Calculated properties

Crystal  Space group  Method  Volume [Å³/atom]  observed
In2Te4Zn  I-42m  r²SCAN  34.5  -
bromellite (BeO)  -  Tersoff (force field)  7.4  volume = 6.90 Å³/atom (diffraction)
GaInN2  Cm  PET-OMAD-S (machine-learned potential)  13.4  -
Si2GeO6  C2  r²SCAN  12.9  -
Ta3Nb3CN2  P3  GGA-PBEsol  13.3  -
CdHgTe2  P-4m2  Stillinger-Weber (force field)  33.8  -
GeCSi6  Cm  r²SCAN  18.1  -
alpha-Al2O3  R-3c  GGA-PBE  8.8  volume = 8.53 Å³/atom (diffraction)
Al3Th  P6_3/mmc  GGA-PBEsol  20.8  -
O6SnSr2Ti  P4/mmm  MACE-MPA-0 (machine-learned potential)  13.0  -
ClFLi2  P3m1  SevenNet-0 (machine-learned potential)  15.7  -
PtS4Sn  P2/m  PBE+D3(BJ)  20.0  -